[r2SCAN, intrinsic part, bands filled at 300 K] Ta6RhAu (Pm-3): r2SCAN spin Hall conductivity with spin polarization parallel to the spin current = 52 ħ/e S/cm, intrinsic spin Hall conductivity calculated with r²SCAN = -234 ħ/e S/cm
[r²SCAN] calcite-type BGaO3: modulus of rigidity (G) = 117 GPa, Young's modulus = 297 GPa
[HSE06] Ba3Ga3TaSi2O14 (P321): calculated min. direct gap = 5.74 eV, calculated Eg (with SOC) = 5.62 eV, crystallographic density Dx = 5.46 g/cm^3, energy relative to the most stable decomposition products = -17 meV per atom
[r2SCAN+U] O12W2Y5 (C2/m, no. 12): calculated min. direct gap = 1.35 eV, calculated Eg (with SOC) = 1.21 eV
[r2SCANh] O'3-NaNiO2 (C2/m, no. 12): highest magnetic moment on any atom = 0.90 μB, saturation magnetization = 0.00 T, energy advantage of parallel spin alignment over the best alternative arrangement = -2 meV per magnetic atom; vs observed: ordered moment 1 μB (monoclinic Jahn-Teller distorted layered structure, powder, for Ni, neutron diffraction)
[r2SCAN+U] Cu2FeNa3O6(100) surface (C2/m, no. 12): surface energy = 0.7 J m-2
[HSE06] Ca2ScTaO6 (P21/c): largest eigenvalue of the HSE06 κl tensor at 300 K = 5.12 W m⁻¹ K⁻¹
[r²SCAN] GeIrSc (P-62m, no. 189): calculated band gap = 0.0 eV
[r²SCAN] Ba3Mg4Sn4 (Immm, no. 71): crystallographic density Dx = 4.84 g/cm^3, energy relative to the most stable decomposition products = 25 meV per atom, cohesive energy = 2.97 eV atom⁻¹, DOS at the Fermi level = 0.11 per eV per atom
[r2SCAN+U] O6Pt3Zn (Cmmm, no. 65): modulus of rigidity (G) = 68 GPa, Young's modulus = 186 GPa
[r²SCAN] monoclinic AlNbO4: clamped-ion permittivity ε∞ computed with the r2SCAN functional = 3.87
[r2SCAN+U] GaCrF6 (R-3): modulus of rigidity (G) = 48 GPa, Young's modulus = 105 GPa
[Eliashberg theory (on r2SCAN's linear response, with PBEsol's spin-orbit correction)] CdNaSn (Imm2, no. 44): r2SCAN superconducting coherence length in the clean limit, including any spin-orbit correction = 196 nm, product λ⟨ω²⟩ of EPC constant and mean square phonon frequency in r2SCAN, with any SOC correction = 40 meV², logarithmic average phonon frequency ω_log = 4.4 meV
[r²SCAN] AsCr(20-23) surface (P6_3/mmc, no. 194): work function = 4.7 eV
[r²SCAN] Ti3O3N2 (Cmcm): LTC in the direction of easiest heat flow at 300 K from the phonon Boltzmann equation at the r2SCAN level = 10.77 W m⁻¹ K⁻¹
[Boltzmann equation in r2SCAN, with N's mass set to 56] Hf2InN (P6_3/mmc, no. 194), temperature: 300, mass of: N, mass: 56.0 (remark: without scattering by electrons; metallic, and in good metals electrons carry most of the heat; the lattice part leaves out scattering by electrons, so may be too high): average lattice thermal conductivity at 300 K (BTE, r2SCAN) with the atomic mass of one element changed = 13.69 W m⁻¹ K⁻¹, largest principal value of the r2SCAN BTE lattice thermal conductivity tensor at 300 K with the mass of one element artificially altered = 16.19 W m⁻¹ K⁻¹, κ_lat along the lowest-conductivity axis (T = 300 K, BTE, r²SCAN, mass of one atomic species changed) = 8.68 W m⁻¹ K⁻¹, ratio of κph along the most conductive direction to that along the least conductive at 300 K with one element assigned a different mass (Boltzmann transport, r²SCAN meta-GGA) = 1.87, κ_lat (avg., isotopically pure, 300 K, r2SCAN-BTE, mass of one element modified) = 13.89 W m⁻¹ K⁻¹, κph,a (300 K, r2SCAN BTE, modified mass for one atomic species) = 16.19 W m⁻¹ K⁻¹